DFT results

r2SCAN predicts that LuScB2O6 (R-3) has a cell volume per atom of 10.6 A^3/atom.
PET-OMat-S (machine-learned potential) predicts that WNbMo8 (P-1) has a cell volume per atom of 16.0 A^3/atom.
SevenNet-l3i5 (machine-learned potential) gives MnTi3Nb2 (R-3m) (remark: doubtful: it relaxed to a cell whose proportions differ from the given one's by over 8%) a cell volume per atom of 16.0 A^3/atom.
HSE06 gives NaCsTe (P-6m2) a cell volume per atom of 43.4 A^3/atom.
r2SCAN predicts that Ga2Zn2ScSr (P-3m1) has a cell volume per atom of 20.9 A^3/atom.
PBEsol gives thortveitite (scandium disilicate) ((100) biaxial strain, ε = +1.5%) a cell volume per atom of 11.6 A^3/atom. In experiments on unstrained Sc2Si2O7 (C2/m), the volume is 11.47 Å³/atom (diffraction).
LDA predicts that AlBN2 (P-4m2) ((110) biaxial strain, ε = -0.75%) has a cell volume per atom of 7.8 A^3/atom.
PBEsol predicts that CaAl2C2 (P-3m1) (at 2 GPa) has a cell volume per atom of 12.7 A^3/atom.
BEEF-vdW predicts that Cu3IrHg2 (R-3m) has a cell volume per atom of 16.3 A^3/atom.
PBEsol predicts that AlGa3NSb3 (Pmm2) has a cell volume per atom of 23.4 A^3/atom.
PBEsol predicts that Al5As2P3 (R3m) has a cell volume per atom of 21.4 A^3/atom.
PBEsol gives Pt2La4Si5Ge (Fmm2) a cell volume per atom of 21.5 A^3/atom.
PBEsol predicts that InAl2P2Bi (Cm) has a cell volume per atom of 25.3 A^3/atom.
PET-MAD-S 1.6 (machine-learned potential) gives PtPdNa4H4 (Cmmm) a cell volume per atom of 14.0 A^3/atom.
LDA gives MgPt4AgSb (P4/mmm) a cell volume per atom of 16.6 A^3/atom.
r²SCAN+D3(BJ) gives Ag2Pt2La (Fmmm) a cell volume per atom of 20.5 A^3/atom.
PET-MAD-S 1.6 (machine-learned potential) predicts that omega-phase titanium (under uniaxial strain of -2.4% in the [1-100] direction) has a cell volume per atom of 16.9 A^3/atom. When unstrained Ti (P63/mmc) is measured, the volume is 17.66 Å³/atom (diffraction).
r2SCAN gives SnGe4SSe4 (R3m) (under uniaxial strain of -1% in the [0001] direction) a cell volume per atom of 24.0 A^3/atom.
r²SCAN+D3(BJ)+SOC predicts that HgAg2GeTe4 (I-4) ((001) biaxial strain, ε = +1.5%) has a cell volume per atom of 31.9 A^3/atom.
r2SCAN predicts that TiSc2N (Immm) has a cell volume per atom of 17.0 A^3/atom.
r2SCAN predicts that ZnTi (P-6m2) has a cell volume per atom of 16.0 A^3/atom.
vdW-DF2 predicts that La2Ni2AsP (Amm2) has a cell volume per atom of 21.7 A^3/atom.
r2SCAN gives PbZrO3 (R-3c) a cell volume per atom of 14.2 A^3/atom. In experiments on PbZrO3 (Pbam), the volume is 14.27 Å³/atom (100 K, diffraction).
LDA gives Al5Sb3Se3 (Pmm2) a cell volume per atom of 27.4 A^3/atom.
SevenNet-l3i5 (machine-learned potential) gives SrZnW2O8 (I-4) a cell volume per atom of 13.4 A^3/atom.
PET-OMat-S (machine-learned potential) predicts that LuIrCoIn (Imm2) has a cell volume per atom of 17.1 A^3/atom.
PET-OMat-S (machine-learned potential) predicts that NiRh2W (I4/mmm) has a cell volume per atom of 13.7 A^3/atom.
HSE06 gives BaSr2Hf3O9 (P4/mmm) a cell volume per atom of 14.2 A^3/atom.
LDA predicts that SrRa3Te4 (Cmmm) has a cell volume per atom of 42.0 A^3/atom.
r2SCAN predicts that In3CdBa (I-4m2) has a cell volume per atom of 29.4 A^3/atom.
PET-OMat-S (machine-learned potential) gives magnesium silicide (Fm-3m) (under uniaxial strain of +1% in the [111] direction) a cell volume per atom of 21.6 A^3/atom. Measurements on unstrained Mg2Si (Fm-3m) find a volume of 21.22 Å³/atom (diffraction).
r²SCAN+D3(BJ)-ATM gives rubidium hexachlorozirconate (R-3) ((11-20) biaxial strain, ε = +3.6%) a cell volume per atom of 30.2 A^3/atom. Measurements on unstrained Rb2ZrCl6 (Fm-3m) find a volume of 29.29 Å³/atom (diffraction).